First-principles data

CuMgMnPtSe₄ in P3̄m1, trigonal by r²SCAN+rVV10 => formation energy from the elements -0.72 eV per atom
CrNb₂N₃ in P6̄2m, hexagonal by DFT (r2SCAN) => formation energy from the elements -1.10 eV per atom
WMo₂N in Cmcm, orthorhombic by DFT (r2SCAN) => formation energy from the elements -0.21 eV per atom
In₃Ge₂ in P3̄m1, trigonal by DFT (r2SCAN) => formation energy from the elements 0.01 eV per atom
Ti₂TcO₆ in Imm2, orthorhombic by DFT (r2SCAN) => formation energy from the elements -2.71 eV per atom
Cs3SI in P4/nmm by DFT (r2SCAN) => formation energy from the elements -1.39 eV per atom
Ag₂Mg₂SiO₅ in C2, monoclinic by DFT (r2SCAN) => formation energy from the elements -2.08 eV per atom
Cu₂SiO₃ in P1, triclinic by DFT (r2SCAN) => formation energy from the elements -1.69 eV per atom
BeB₁₂N₂ in R3̄m, rhombohedral by DFT (r2SCAN) => formation energy from the elements -0.49 eV per atom
Ni3NbO6 in C2 by r²SCAN+U => formation energy from the elements -1.67 eV per atom
CuHgF₇ in P1̄, triclinic by DFT (r2SCAN) => formation energy from the elements -1.26 eV per atom
Ti2C in R-3m by DFT (r2SCAN) => formation energy from the elements -0.73 eV per atom
Ni₃AgAs₃ in P3m1, trigonal by r²SCAN+rVV10 => formation energy from the elements -0.11 eV per atom
GeIr2O7 in C2221 by r²SCAN+rVV10 => formation energy from the elements -1.12 eV per atom
V₄SiAs₄ in P4/mcc, tetragonal by r²SCAN+rVV10 => formation energy from the elements -0.46 eV per atom
Sr₄CaSi₂ in C2/c, monoclinic by DFT (r2SCAN) => formation energy from the elements -0.37 eV per atom
Na₂Cd₂ZrO₅ in P1̄, triclinic by hybrid DFT (HSE06) => formation energy from the elements -1.98 eV per atom
ScCrTe₂ in P3̄m1, trigonal by DFT (r2SCAN) => formation energy from the elements -0.91 eV per atom
LaYTiO5 in Pnma by DFT (r2SCAN) => formation energy from the elements -3.65 eV per atom
Zr₂Sb₂O₇ in Cc, monoclinic by DFT (r2SCAN) => formation energy from the elements -2.61 eV per atom
FeB-type MnB in Pnma, orthorhombic by DFT (r2SCAN) => formation energy from the elements -0.47 eV per atom [experiment: formation enthalpy -75.3 kJ/mol (298 K)]
RuIrSn₆ in Cmce, orthorhombic, spin polarisation off by DFT (r2SCAN) => formation energy from the elements -0.09 eV per atom
CuScTcS₄ in Imm2, orthorhombic by DFT (r2SCAN) => formation energy from the elements -1.10 eV per atom
Er₂MoO₅ in P4₂/m, tetragonal by DFT (r2SCAN) => formation energy from the elements -3.26 eV per atom
Ca₃MgSn₂ in Pmn2₁, orthorhombic, spin polarisation off by DFT (r2SCAN) => formation energy from the elements -0.69 eV per atom
Ta₂VNi₆Ga₃ in P6₃/mmc, hexagonal by DFT (r2SCAN) => formation energy from the elements -0.36 eV per atom
BaNi₂Al in P2/m, monoclinic by DFT (r2SCAN) => formation energy from the elements -0.33 eV per atom
YCo₃Ag₃ in I4/mmm, tetragonal by DFT (r2SCAN) => formation energy from the elements 0.03 eV per atom
Ba₃IrO₆ in C2/m, monoclinic by DFT (r2SCAN) => formation energy from the elements -2.23 eV per atom
CeYPaO₆ in Imm2, orthorhombic by DFT (r2SCAN) => formation energy from the elements -3.92 eV per atom
LiInGe₂P₄ in I4̄, tetragonal by hybrid DFT (HSE06) => formation energy from the elements -0.26 eV per atom
BaO in F4̄3m, cubic by r²SCANh => formation energy from the elements -2.66 eV per atom [experiment: BaO (Fm-3m): formation enthalpy -548 kJ/mol (quoted experimental value)]